When RhPtPb4 in Cmme is calculated with MACE-MPA-0 (machine-learned potential), the volume is 23.7 Å³ per atom.

When N5Nb4Ta in P-6m2 is calculated with DFT (PBEsol), the volume is 10.6 Å³ per atom.

We ran rigid-ion Morse (force field) on AlFeO3 in R32 and found that its volume is 8.9 Å³ per atom. In experiments on AlFeO3 (Pna21), the volume is 9.82 Å³/atom (30 K, diffraction).

We ran PET-OMat-S (machine-learned potential) on CuNiSi2 in Pmn21 and found that its volume is 12.9 Å³ per atom.

We ran PBE+D3(BJ) on hexagonal Sb2Te and found that its volume is 30.7 Å³ per atom.

When SiC (silicon carbide) in P63/mmc is calculated with DFT (PBE), the volume is 8.5 Å³ per atom. Measurements on SiC (24-layer polytype, R3m) find a volume of 10.37 Å³/atom (diffraction).

When Au2In3PdSn6 in Cm (+0.75% biaxial strain parallel to (100)) is calculated with PET-OMAD-S (machine-learned potential), the volume is 24.9 Å³ per atom.

When Cd2O4SnZn in Pm (-1.2% biaxial strain parallel to (001)) is calculated with PBE+D3(BJ), the volume is 15.0 Å³ per atom.

We ran MACE-MPA-0 (machine-learned potential) on HfO6Pb2Zr in P4/mmm (at 5 GPa) and found that its volume is 14.2 Å³ per atom.

We ran DFT (PBEsol) on CsCl-type AgLi and found that its volume is 15.1 Å³ per atom. Experimentally, it has a volume of 15.90 Å³/atom (diffraction).

We ran DFT (PBEsol) on Hf3ZrO8 in Amm2 and found that its volume is 10.9 Å³ per atom.

When Fe5Co4Pd in P4/m is calculated with PET-OMat-S (machine-learned potential), the volume is 12.0 Å³ per atom.